Calculated properties

We ran MACE-MPA-0+D3(BJ) (machine-learned potential) on anti-La2O3-type Mg3Sb2 (biaxial ε_∥ = -1.5%, (0001) plane) and found that its atomic volume is 25.1 Å³ per atom. Experimentally, unstrained Mg3Sb2 (P-3m1) has a volume of 26.18 Å³/atom (diffraction).